DFT results

HSE06 run on MgYGaS4 (Imma, orthorhombic), neutral S vacancy (next to 1 Ga, 1 Mg and 2 Y), 28-atom supercell finished: calculated width of the largest electronic gap close to EF = 1.006 eV, calculated E_gap (HOMO-LUMO) = 1.006 eV
HSE06 run on LiZnBO3 (P-1, triclinic), neutral interstitial Li, 48-atom supercell finished: calculated width of the largest electronic gap close to EF = 5.031 eV, calculated E_gap (HOMO-LUMO) = 0.000 eV
HSE06 run on V2Ti2O7 (C2/m, monoclinic) finished: calculated width of the largest electronic gap close to EF = 2.669 eV, calculated E_gap (HOMO-LUMO) = 2.669 eV, largest atomic spin magnetic moment = 1.651 Bohr magnetons
DD-r2SCANH run on clinopyroxene MgGeO3, Zn dopant on a Mg site (site 1 of 2), 1/8 substitution finished: calculated width of the largest electronic gap close to EF = 6.324 eV, calculated E_gap (HOMO-LUMO) = 6.324 eV; vs expt.: undoped MgGeO3 (Pbca): optical gap 5.68 eV (polycrystal, 295 K, diffuse reflectance)
WC run on Ag2SnTiS4 (Pmn2_1, orthorhombic), Bi dopant on a Sn site, 1/4 substitution finished: calculated width of the largest electronic gap close to EF = 0.665 eV, calculated E_gap (HOMO-LUMO) = 0.000 eV
PBE0 run on TiO2-II (Pbcn) finished: calculated width of the largest electronic gap close to EF = 4.928 eV, calculated E_gap (HOMO-LUMO) = 4.928 eV; vs expt.: TiO2 (Pbcn): optical gap 3.18 eV (nanostructure, roughly, taken as an indirect gap, at an unstated temperature, by EELS and diffuse reflectance, on a nanocrystalline powder)
PBEsol run on Al2Te3 (I4_1md, tetragonal) finished: calculated width of the largest electronic gap close to EF = 1.577 eV, calculated E_gap (HOMO-LUMO) = 1.577 eV; vs expt.: Al2Te3 (phase not stated): band gap 2.5 eV
PBEsol+D3(BJ) run on B3P2As (P3m1, trigonal), neutral B vacancy (next to 1 As and 3 P), 24-atom supercell finished: calculated width of the largest electronic gap close to EF = 0.273 eV, calculated E_gap (HOMO-LUMO) = 0.000 eV
r2SCAN+D3(BJ)-ATM run on Ag2HgSiS4 (I-42m, tetragonal) finished: calculated width of the largest electronic gap close to EF = 0.841 eV, calculated E_gap (HOMO-LUMO) = 0.841 eV
HSE06 run on ordered Ba0.75Ca0.25Te (Cmmm, orthorhombic), neutral interstitial Ca, 32-atom supercell finished: calculated width of the largest electronic gap close to EF = 2.181 eV, calculated E_gap (HOMO-LUMO) = 0.000 eV
SCAN+rVV10 run on BaGe2As2 (P42mc) finished: calculated width of the largest electronic gap close to EF = 0.356 eV, calculated E_gap (HOMO-LUMO) = 0.356 eV
HSE06 run on BiFeO3 (R-3, rhombohedral), Sb dopant on a Bi site, 1/8 substitution finished: calculated width of the largest electronic gap close to EF = 2.997 eV, calculated E_gap (HOMO-LUMO) = 2.997 eV, total magnetic moment per cell = 0.000 Bohr magnetons, largest atomic spin magnetic moment = 4.207 Bohr magnetons
r2SCAN run on KLiBr2 (Cmcm), neutral Li vacancy, 32-atom cell (remark: doubtful: the moment doesn't fit the electron count, so bands are partly filled on this k-mesh) finished: calculated width of the largest electronic gap close to EF = 5.082 eV, calculated E_gap (HOMO-LUMO) = 0.000 eV
MVS run on Mg2Cd4S3Se3 (P3m1, trigonal) finished: calculated width of the largest electronic gap close to EF = 2.265 eV, calculated E_gap (HOMO-LUMO) = 2.265 eV
r2SCAN run on LiCdPSe4 (I-4, tetragonal), Zn dopant on a Li site, 1/5 substitution finished: calculated width of the largest electronic gap close to EF = 1.989 eV, calculated E_gap (HOMO-LUMO) = 0.000 eV
HSE06+D3(BJ) run on GaS (R-3m) finished: calculated width of the largest electronic gap close to EF = 2.414 eV, calculated E_gap (HOMO-LUMO) = 2.414 eV; vs expt.: GaS (3-layer polytype, R-3m): band gap 2.55 eV (film, room-temperature photoluminescence)
HSE06 run on In7Te10 (R32, rhombohedral), Cu dopant on a Te site (site 4 of 5), 1/20 substitution finished: calculated width of the largest electronic gap close to EF = 0.692 eV, calculated E_gap (HOMO-LUMO) = 0.000 eV
HSE06 run on KLaGeSe4 (P21), neutral Ge-on-Se antisite (site 1 of 4), 28-atom cell finished: calculated width of the largest electronic gap close to EF = 1.366 eV, calculated E_gap (HOMO-LUMO) = 1.366 eV, total magnetic moment per cell = 2 Bohr magnetons, largest atomic spin magnetic moment = 0.576 Bohr magnetons
DD-RSH-CAM run on BaPbHgO2Br2 (Cm, monoclinic) finished: calculated width of the largest electronic gap close to EF = 4.754 eV, calculated E_gap (HOMO-LUMO) = 4.754 eV
r2SCAN run on Cd5ZnSeTe5 (Cm, monoclinic), Sb dopant on a Te site (site 1 of 5), 1/15 substitution finished: calculated width of the largest electronic gap close to EF = 0.781 eV, calculated E_gap (HOMO-LUMO) = 0.000 eV
HSE06 run on Ga2Te5 (I4/m, tetragonal), Ni dopant on a Ga site, 1/8 substitution (remark: doubtful) finished: calculated width of the largest electronic gap close to EF = 0.476 eV; vs expt.: Ga2Te5 (I4/m): smallest direct gap 1.36 eV (film, optical absorption corrected for scattering)
r2SCAN+D3(BJ) run on InGa3Al2N6 (C222, orthorhombic), Mg dopant on an Al site, 1/4 substitution finished: calculated width of the largest electronic gap close to EF = 2.251 eV, calculated E_gap (HOMO-LUMO) = 0.000 eV
DSH run on ordered InTe0.25Se0.375S0.375 (Pm, monoclinic) finished: calculated width of the largest electronic gap close to EF = 1.596 eV, calculated E_gap (HOMO-LUMO) = 1.596 eV
HSE12s run on wurtzite AlN, Ni dopant on an Al site, 1/36 substitution finished: calculated width of the largest electronic gap close to EF = 3.311 eV, calculated E_gap (HOMO-LUMO) = 3.311 eV, total magnetic moment per cell = 3 Bohr magnetons, largest atomic spin magnetic moment = 2.054 Bohr magnetons; vs expt.: undoped AlN (2H, P63mc): band gap 6.2 eV (300 K)
HSE12s run on SrGe2I6, neutral I vacancy (next to 1 Ge and 2 Sr) in a sheet, 27-atom supercell (remark: doubtful) finished: calculated width of the largest electronic gap close to EF = 1.410 eV
vdW-DF2 run on Ba2P7Br (P2_1/m, monoclinic) finished: calculated width of the largest electronic gap close to EF = 1.708 eV, calculated E_gap (HOMO-LUMO) = 1.708 eV
HSE06 run on InSb-I finished: calculated width of the largest electronic gap close to EF = 0.465 eV, calculated E_gap (HOMO-LUMO) = 0.465 eV; vs expt.: band gap 0.17 eV (zincblende, 300 K)
HSE06 run on ZnAl2Te4 (P-42m, tetragonal) finished: calculated width of the largest electronic gap close to EF = 2.323 eV, calculated E_gap (HOMO-LUMO) = 2.323 eV
HSE06 run on Pb8Se5Te3 (P2/m), Al substituting for Pb (site 3 of 4), 1 in 16 finished: calculated width of the largest electronic gap close to EF = 0.748 eV, calculated E_gap (HOMO-LUMO) = 0.000 eV
PBEsol run on Ca3MnN3 (Cmcm), C substituting for N (5-fold site), 1 in 12 (remark: doubtful) finished: calculated width of the largest electronic gap close to EF = 0.257 eV
HSE06 run on Zn3S2Te (R3m, rhombohedral), neutral Te vacancy, 24-atom supercell finished: calculated width of the largest electronic gap close to EF = 1.451 eV, calculated E_gap (HOMO-LUMO) = 1.451 eV
DD-RSH-CAM run on Hg2TeBr3 (P21/c), neutral Te-on-Hg antisite (4-fold site), 24-atom cell finished: calculated width of the largest electronic gap close to EF = 2.162 eV, calculated E_gap (HOMO-LUMO) = 2.162 eV; vs expt.: undoped Hg2TeBr3 (P21/c): band gap 2.03 eV (optical absorption edge)